{"compound": "Al3PAsSb", "space_group": "P3m1", "method": "PET-OMat-S (machine-learned potential)", "remark": "without LO-TO splitting", "top optical phonon [cm⁻¹]": 408}
{"compound": "In4ISe2S", "space_group": "Cm", "system": "under an applied pressure of 2 GPa", "method": "LDA", "volume [Å³ per atom]": 25.4}
{"compound": "BiWVO6", "space_group": "C2/m", "method": "PBE+U", "largest spin moment on one atom [μB]": 1.940}
{"compound": "Cu5ZnP2BiAs", "space_group": "Amm2", "method": "PET-MAD-S 1.6 (machine-learned potential)", "volume [Å³ per atom]": 16.1}
{"compound": "In2GaYN4", "space_group": "Pm", "system": "uniaxial strain ∥ [001]: +2%", "method": "r2SCAN", "remark": "doubtful", "hole mass (harmonic mean over directions) [m_e]": 0.437}
{"compound": "lithium chloride", "space_group": "I4/mmm", "method": "vdW-DF", "volume [Å³ per atom]": 22.0, "lab value": "LiCl (Fm-3m): volume 17.00 Å³/atom (diffraction)"}
{"compound": "epsilon-Ag3Sn", "method": "PBEsol", "longest distance from Sn to its first shell of neighbours [Å]": 2.992}
{"compound": "ZrVS4", "system": "ultrathin sheet", "method": "PBEsol", "work function [eV]": 5.89}
{"compound": "zinc-blende AlP", "space_group": "F-43m", "system": "+2.4% uniaxial strain along [110]", "method": "HSE06@PBE", "theoretical band gap [eV]": 2.19, "lab value": "unstrained AlP (F-43m): band gap 2.45 eV (300 K, indirect)"}
{"compound": "2H-silicon carbide", "space_group": "P6_3mc", "method": "Vashishta (force field)", "volume [Å³ per atom]": 10.2, "lab value": "volume 10.34 Å³/atom (diffraction)"}
{"compound": "Hf4Zr2NbN7", "space_group": "C2/m", "method": "MACE-MPA-0 (machine-learned potential)", "volume [Å³ per atom]": 11.8}
{"compound": "MgSnO2", "space_group": "P3m1", "method": "LDA", "theoretical band gap [eV]": 0.27}
{"compound": "Hf4AlN3", "space_group": "P6_3/mmc", "method": "LDA", "volume [Å³ per atom]": 13.1}
{"compound": "ScCu3In2O6", "space_group": "C2/m", "system": "+0.8% (001) biaxial strain", "method": "PBEsol", "mean electron mass [electron masses]": 0.63}
{"compound": "K3Rb3Bi2", "space_group": "P-6m2", "method": "MACE-MPA-0 (machine-learned potential)", "elastic constant C44 [GPa]": 3.65, "Poisson's ratio (Hill average)": 0.345, "longitudinal speed of sound in a polycrystal [km/s]": 2.114, "transverse speed of sound in a polycrystal [km/s]": 1.028, "elastic Debye temperature [K]": 93.46}
{"compound": "IrNiSi4", "space_group": "R-3m", "method": "PBE", "density of states within about 0.4 eV of the Fermi level [states/eV per atom]": 0.247}
{"compound": "Hg4S2TeSe", "space_group": "P-4m2", "system": "+1.2% (110) biaxial strain", "method": "PBEsol", "volume [Å³ per atom]": 28.7}
{"compound": "Sn2SiGe3", "space_group": "Imm2", "method": "PBEsol", "lattice constant a [Å]": 4.171, "lattice constant b [Å]": 4.191, "lattice constant c [Å]": 17.86, "density [g/cm³]": 5.142, "mean distance to the nearest neighbour [Å]": 2.520, "shortest distance from Ge to its first shell of neighbours [Å]": 2.462}
{"compound": "Mo3FeN4", "space_group": "P2/m", "method": "LAK", "density of states within about 0.2 eV of the Fermi level [states/eV per atom]": 0.481, "spin polarisation near the Fermi level [%]": -8.74, "largest spin moment on one atom [μB]": 3.425}
{"compound": "KNaVF6", "space_group": "F-43m", "system": "+2% (001) biaxial strain", "method": "MACE-MPA-0 (machine-learned potential)", "energy relative to the unstrained cell [meV/atom]": 2.251, "mean in-plane stress, positive in tension [GPa]": 1.001}
{"compound": "GeSb2Se4", "space_group": "R3m", "method": "rev-vdW-DF2", "volume [Å³ per atom]": 26.6}
{"compound": "Fe2PdNi", "space_group": "P4/mmm", "method": "PBEsol", "net moment [μB per atom]": 1.62}
{"compound": "ScGa2AlN4", "space_group": "P-42m", "method": "PBEsol", "lattice constant a [Å]": 4.579, "lattice constant c [Å]": 4.516, "density [g/cm³]": 4.689, "mean distance to the nearest neighbour [Å]": 1.942, "shortest distance from Ga to its first shell of neighbours [Å]": 1.968, "longest distance from Ga to its first shell of neighbours [Å]": 1.968}
{"compound": "Au4C3", "space_group": "R-3m", "system": "under an applied pressure of 5 GPa", "method": "PBEsol", "lattice constant a [Å]": 3.157, "lattice constant c [Å]": 33.16, "density [g/cm³]": 14.34, "mean distance to the nearest neighbour [Å]": 2.079, "shortest distance from Au to its first shell of neighbours [Å]": 2.030, "longest distance from Au to its first shell of neighbours [Å]": 2.250}
{"compound": "CaH2", "space_group": "Fm-3m", "system": "at 1.5 GPa", "method": "PET-OMat-S+D3(BJ) (machine-learned potential)", "volume [Å³ per atom]": 12.5, "lab value": "CaH2 (Pnma) at ambient pressure: volume 11.98 Å³/atom (diffraction)"}
{"compound": "SnBr2", "space_group": "Pnma", "method": "vdW-DF-C09", "theoretical smallest direct gap [eV]": 2.308, "lab value": "band gap 3.4 eV"}
{"compound": "shandite (Ni3Pb2S2)", "system": "+1.5% (0001) biaxial strain", "method": "HSE06", "theoretical band gap [eV]": 0.00}
{"compound": "NbTiSi4", "space_group": "C2/m", "system": "using the ZrTiSi4 cell parameters", "method": "LAK", "density of states within about 0.4 eV of the Fermi level [states/eV per atom]": 0.377}
{"compound": "VIn3O6", "space_group": "R3", "method": "PBEsol", "density of states within about 0.2 eV of the Fermi level [states/eV per atom]": 0.514, "spin polarisation near the Fermi level [%]": 96.05}
{"compound": "wurtzite zinc sulfide", "space_group": "P6_3mc", "system": "+3% strain along the [1-100] axis, no transverse cell relaxation", "method": "GLLB-SC", "hole mass (harmonic mean over directions) [m_e]": 0.548, "lab value": "unstrained ZnS (P63mc): hole mass 0.49 m_e (in the basal plane, top)"}
{"compound": "In3P2As", "space_group": "P3m1", "method": "r2SCAN", "bulk modulus [GPa]": 65}
{"compound": "ScBN2", "space_group": "P-62m", "method": "rev-vdW-DF2", "volume [Å³ per atom]": 10.7}